When a neutral Sc vacancy (site 3 of 3) in YSc6InN8 in P4/mmm (32-atom cell) is calculated with PBEsol (remark: doubtful), the calculated largest spacing between adjacent energy levels near the Fermi level is 0.530 eV.

We ran HSE06 on the point defect Ag<sub>Ge</sub> in chalcopyrite-type ZnGeP<sub>2</sub> (1-in-8 replacement) (remark: doubtful: the moment doesn't fit the electron count, so bands are partly filled on this k-mesh) and found that its calculated largest spacing between adjacent energy levels near the Fermi level is 1.149 eV, its calculated energy separation between the highest filled and lowest empty states is 0.000 eV, its total magnetic moment per cell is 0.750 Bohr magnetons and its highest spin moment of any atom is 0.083 Bohr magnetons. Experiment gives undoped ZnGeP2 (I-42d) a band gap of 2.0 eV (single crystal, absorption edge and electroreflectance).

When a neutral S vacancy (site 1 of 4) in CdZn6S7 in C2 (28-atom cell) is calculated with PBEsol, the calculated largest spacing between adjacent energy levels near the Fermi level is 2.075 eV and the calculated energy separation between the highest filled and lowest empty states is 2.075 eV.

We ran HSE06 on Rb<sub>3</sub>MgH<sub>5</sub> in I4/mcm and found that its calculated largest spacing between adjacent energy levels near the Fermi level is 4.061 eV and its calculated energy separation between the highest filled and lowest empty states is 4.061 eV.

When the point defect V<sub>O</sub><sup>0</sup> (site 1 of 2) in Cd<sub>2</sub>OS in Cm (32 atoms/cell) is calculated with HSE06, the calculated largest spacing between adjacent energy levels near the Fermi level is 1.789 eV and the calculated energy separation between the highest filled and lowest empty states is 1.789 eV.

We ran r²SCAN+SOC on the point defect P<sub>Se</sub> (next to 2 Cd, 1 Hg and 1 Zn) in Cd<sub>3</sub>Hg<sub>3</sub>Zn<sub>2</sub>Se<sub>8</sub> in Cmm2 (1-in-16 replacement) and found that its calculated largest spacing between adjacent energy levels near the Fermi level is 0.427 eV and its calculated energy separation between the highest filled and lowest empty states is 0.000 eV.

When orthorhombic LaGaO<sub>3</sub> in Pnma is calculated with LDA, the calculated largest spacing between adjacent energy levels near the Fermi level is 3.481 eV and the calculated energy separation between the highest filled and lowest empty states is 3.481 eV. Measurements on it find a band gap of 4.4 eV (orthorhombic perovskite).

We ran r2SCAN on a neutral Si vacancy in SnGe3Si2N8 in R-3m (56-atom cell) (remark: doubtful: the moment doesn't fit the electron count, so bands are partly filled on this k-mesh) and found that its calculated largest spacing between adjacent energy levels near the Fermi level is 1.587 eV and its calculated energy separation between the highest filled and lowest empty states is 0.000 eV.